First-principles data

According to DFT (PBEsol), Al2MnNi (space group P4/mmm, no. 123) has a net magnetic moment μ of 0.54 μB/atom. Experimentally, Ni0.5Mn0.5Al (alloy, Pm-3m) has a saturation moment per atom of 0.385 μB (4 K, vibrating sample magnetometry).
At the DFT (PBEsol) level, a (0001)-oriented slab of Mn3Sn (≈8 Å thick, Mn → Fe substitution at the outermost Mn sites) shows a net magnetic moment μ of 1.36 μB/atom.